Simulation summary

With HSE06, with the vacuum from r2SCAN+rVV10, we obtain for the (0001) surface of lithium bismuth oxide (LiBiO3) (space group R-3) a HSE06 ionization potential of 8.18 eV and a depth of the HSE06 conduction band edge below the vacuum level at the most stable surface of 5.50 eV.
Calculations on Si: silicon with 3 N added, in charge state −1, structure 6094b5 with our DFT code (PBEsol) yield an energy relative to the starting structure of -3.97 eV.
With VASP (PBEsol with hybrid band edges), we obtain for MoS2:Nb ([Nb] = 10^20.51 cm⁻³, growth temperature 1100 °C, anion share 0.7) (remark: in holes, at the solubility limit) a log₁₀(doping limit/cm⁻³) of 19.98.
With DFT-r2SCAN, we obtain for bismuth indium oxide (BiInO3) (space group Pnma) a cell volume per atom of 13.7 Å³ per atom. In the lab, BiInO3 (Pnma) shows a volume of 13.99 Å³/atom (diffraction).
With r2SCAN+D4, we obtain for Ga2SeS (space group P-3m1) a calculated density of 4.50 g/cm3 and an energy above the lowest-energy combination of other phases of 11 meV/atom.
With DFT-HSE06, we obtain for beryllium uranium oxide (BeUO4) (space group Cmcm) a computed band gap of 3.77 eV.
With DFT-r2SCAN, we obtain for ThIr2B2C (space group I4/mmm) a formation energy from the elements of -0.74 eV per atom.
With DD-r2SCANH, we obtain for β-Mg2P2O7 (space group C2/m) a lowest direct band-to-band transition energy minus band gap in DD-r2SCANH of 0.27 eV.
Calculations on the (10-10) surface of zinc oxide (ZnO) with r2SCAN+rVV10 yield an ionisation energy of 5.90 eV. Experiment gives it an ionisation energy of 8 eV ((10-10) face).
With Quantum ESPRESSO (PBE, equivalent core), we obtain for the dimer-reconstructed surface with NC–Si–CH2–Si(O)(O)–F units at an applied strain of −0.2% an oxygen 1s binding-energy shift ΔE_B of -0.27 eV and a Si 2p XPS shift of the right-hand atom of 3.57 eV.
Calculations on RhCu6Au (space group Immm) with DFT-r2SCAN yield a formation energy from the elements of 0.02 eV per atom.
With r2SCAN+rVV10, we obtain for the (0001) surface of zinc nickel fluoride (ZnNiF6) (space group P312) a depth of the valence band maximum below the vacuum level in semilocal DFT of 9.86 eV and a semilocal EA of 7.84 eV.
With DFT-PBE, we obtain for LuAsTe(0 1 0) (space group Cmcm) a workfunction of 5.68 eV.
With r2SCAN+rVV10, we obtain for thallium aluminum fluoride (Tl3AlF6) (space group C2/m) a formation energy from the elements of -2.75 eV per atom.
Calculations on cubic antiperovskite K3OI with DFT-HSE06 yield a computed lowest direct bandgap of 2.37 eV.
Calculations on NiInAsO6(11-20) (space group P312) with band alignment in G0W0 (on r2SCAN's bands) yield a G0W0 ionization potential of 8.93 eV and a G0W0 electron affinity of the most stable surface of 6.23 eV.
With DFT-HSE06, we obtain for thallium barium tantalum oxide (TlBa2TaO6) (space group Fm-3m) a computed band gap of 4.07 eV.
Calculations on intermetallic YNiAl4 (space group Cmcm) with DFT-r2SCAN yield a magnetic moment per atom of 0.00 μ_B/atom.
With DFT-r2SCAN, we obtain for intermetallic LuMg3 (space group P4/nmm) (remark: the magnetic order is undecided) a magnetic moment per atom of 0.07 μ_B/atom.
Calculations on intermetallic Zr2Ga3 (space group Fdd2) with DFT-r2SCAN yield a cell volume per atom of 17.9 Å³ per atom. Measurements on it find a volume of 17.85 Å³/atom (diffraction).
Calculations on strontium aluminum sulfide (SrAl2S4) (space group Cccm) with r2SCAN+rVV10 yield a formation energy from the elements of -1.70 eV per atom.
With DFT-PBEsol, we obtain for TiC on nitride planes Al·Al·Al·Al·Al·Al·Al·Al·Al·Al·Al on GaN at +0% strain, In in channel plane 2 (remark: planes in order from the GaN) a sheet concentration N_s of 14.8 10¹²/cm², a barrier height (mean) of 2.12 eV, a buckling height of the least buckled nitride plane of 0.57 Å, a 2DEG depth z_2DEG of 3.67 Å and a subband splitting ΔE of 0.819 eV.
Calculations on ScOI (space group C2/m) with HSE06+D3 yield a formation energy from the elements of -2.78 eV per atom.
With DFT-r2SCAN, we obtain for SbO(PO4) (space group C2/c) a formation energy from the elements of -1.94 eV per atom.
Calculations on pseudobrookite-type Ga2TiO5 with DFT-r2SCAN yield a magnetic moment per atom of 0.00 μ_B/atom.
Calculations on lithium chromium oxide (Li4Cr2O5) (space group C2/m) with DFT-r2SCAN yield a cell volume per atom of 8.4 Å³ per atom.
With DFT-r2SCAN, we obtain for scandium copper germanide (ScCuGe2) (space group P4/nmm) a formation energy from the elements of -0.45 eV per atom.
With VASP (RPBE), we obtain for Rh(111) at +2% strain, 160 °C, 100 Pa an energy of the most favorable exchange with the second layer of 0.00 eV, an activation energy for O + H of 1.27 eV, an activation energy for OH + H of 0.96 eV and a log₁₀(t_clean/s) of 1.37.
With DFT-r2SCAN, we obtain for La2NiC2 (space group I4/mmm) a calculated density of 6.35 g/cm3, an energy above the lowest-energy combination of other phases of 169 meV/atom, a cohesive energy of the solid of 5.68 eV per atom and a density of states at the Fermi energy of 0.11 per eV per atom.
Calculations on Mo5As4 (space group I4/m) with DFT-r2SCAN yield a calculated density of 8.49 g/cm3, a cohesive energy of the solid of 4.72 eV per atom and a density of states at the Fermi energy of 0.408 per eV per atom.
With DFT-PBEsol, we obtain for −2%-strained (111)-oriented diamond with a mixed 2:1 hydrogen/bromine termination a grafting energy E_graft of 0.264 eV per site.
With DFT-r2SCAN, we obtain for ReMnIr2 (space group Pmm2) a cell volume per atom of 14.0 Å³ per atom.